MnGe (manganese monogermanide) [P6$_3$/mmc] by r²SCAN -> ε$_2$ at 3 eV excluding the intraband (Drude) term 11, ε$_2$ at 5 eV excluding the intraband (Drude) term 9.1
KLiTiI$_6$ [P312] by r2SCAN+rVV10 -> energy above the hull (EAH) 44 meV atom⁻¹, cohesion energy 2.90 eV/atom, density ρ 4.11 g/cc, energy of formation including the spin-orbit interaction -1.093 eV/atom
CaYAl$_4$ [F$\bar{4}$3m] by r²SCAN -> reflectivity at 450 nm 59 %, reflectivity at 550 nm 61 %, reflectivity at 633 nm 56 %, reflectivity at 650 nm 55 %
Rb4OIBr [#63] by r2SCAN+rVV10 -> energy above the hull (EAH) 16 meV atom⁻¹, cohesion energy 2.85 eV/atom, density ρ 3.60 g/cc, energy of formation including the spin-orbit interaction -1.548 eV/atom
Ba$_2$ZrVS$_6$ [Fm$\bar{3}$m] by r²SCAN -> ε$_2$ at 0.5 eV excluding the intraband (Drude) term 21, ε$_2$ at 0.75 eV excluding the intraband (Drude) term 3.4, ε$_2$ at 1 eV excluding the intraband (Drude) term 5.2, ε$_2$ at 1.25 eV excluding the intraband (Drude) term 7.4, ε$_2$ at 1.5 eV excluding the intraband (Drude) term 6.8, ε$_2$ at 2 eV excluding the intraband (Drude) term 5.9
Tl$_2$AlCr$_2$Te$_6$ [C2/m] by r2SCAN+rVV10 -> V$_{zz}$(Cr) 0.73 ×10²¹ V/m², EFG asymmetry parameter η at the Cr site 0.58, unsigned quadrupole coupling constant (QCC) of Cr 2.64 MHz, highest NQR transition frequency for Cr 1.40 MHz
YRuCu [Cmcm] by r²SCAN -> yttrium 4d occupation number per atom 2.1, centre of gravity of the occupied Y 4d states with respect to the Fermi energy -2.28 eV, ruthenium 4d occupation number per atom 7.4, centre of gravity of the occupied Ru 4d states with respect to the Fermi energy -2.28 eV, copper 3d occupation number per atom 9.6, centre of gravity of the occupied Cu 3d states with respect to the Fermi energy -3.40 eV
V$_2$FeCo$_9$ [P4/mmm] by r²SCAN -> (ρλ)_max (worst transport axis) 16.4 ×10⁻¹⁶ Ω m², spin polarisation of the current -40 %
MnSnO4 [I41md] by r2SCAN+U -> magnitude of the Mn spin magnetic moment with spin-orbit coupling 2.61 μ_B
YNi$_3$Ga$_2$ [P6/mmm] by r²SCAN -> average volume per atom 14.7 Å³/atom [lab value: volume 14.99 Å³/atom (diffraction)]
Ba4PdAg3 [Pmm2] by r²SCAN -> bulk modulus B 25 GPa
NiPdSn [P2$_1$/m] by r²SCAN -> density of states at the Fermi level 0.42 per eV per atom
Nb$_4$Ir$_5$Sb$_5$ [I$\bar{4}$] by r²SCAN -> ΔE$_f$ -0.62 eV/atom
Hf3TiC4 [Cmmm] by r²SCAN -> mean Bader charge on hafnium atoms 2.05 e, mean Bader charge on titanium atoms 1.81 e, mean Bader charge on carbon atoms -1.99 e
Mg2Pd8In [C2/m] by r²SCAN -> CIELAB lightness L* 81, color coordinate a* 0.00, CIELAB yellow-blue coordinate b* 4, chroma C* 4
MgPd$_5$Al [P4/mmm] by r²SCAN -> ε$_2$ at 0.5 eV excluding the intraband (Drude) term 42, ε$_2$ at 0.75 eV excluding the intraband (Drude) term 29, ε$_2$ at 1 eV excluding the intraband (Drude) term 21, ε$_2$ at 1.25 eV excluding the intraband (Drude) term 20, ε$_2$ at 1.5 eV excluding the intraband (Drude) term 19, ε$_2$ at 2 eV excluding the intraband (Drude) term 18